Calculated properties

A 2D sheet of C (carbon) (+3.2% in-plane biaxial strain) was studied in HSE03 (remark: doubtful), where its work function equals 4.54 eV. Within DFT (PBE), the VTiO4 (100) surface [Cmmm, no. 65] (9.8 Å thick film) is found to have a mean distance to the nearest neighbour of 1.869 Å, a distance between the film's outermost nuclei of 8.984 Å and a shortest distance between two atoms of 1.783 Å. Within DFT (r2SCAN), the (010) facet of SiO2 (silica) [Pna21, no. 33] (10.6 Å thick film) is found to have a calculated smallest direct gap of 4.369 eV. Experiment gives bulk SiO2 (P42/mnm) an optical gap of 8.75 eV (single crystal, 290 K, optical absorption threshold). A 2D sheet of Ga2TeSe was studied in hybrid DFT (HSE06) (remark: doubtful), where its ionization energy equals 5.86 eV. The (100) surface of NaZnP [P4/nmm] (12.0 Å film) was studied in revPBE, where its calculated smallest direct gap equals 0.890 eV. Within hybrid DFT (HSE06), a 2D sheet of BiSbSeTe2 [R3m, no. 160] (layer count 2) (remark: doubtful) is found to have an ionization energy of 5.76 eV. Within DFT (PBE), In_Cr in Mo3CrN4 [P-3m1, no. 164] (1 of 4 replaced) is found to have a density of states within about 0.4 eV of the Fermi level of 0.498 states/eV per atom and a spin polarisation near the Fermi level of 7.94 %. P_Se (site 3 of 7) in Mo4SSe7 [P3m1, no. 156] (1 of 21 replaced) was studied in PBE+D3(BJ) (remark: doubtful), where its net spin moment of the cell equals 0.114 μB and its largest spin moment on one atom equals 0.019 μB.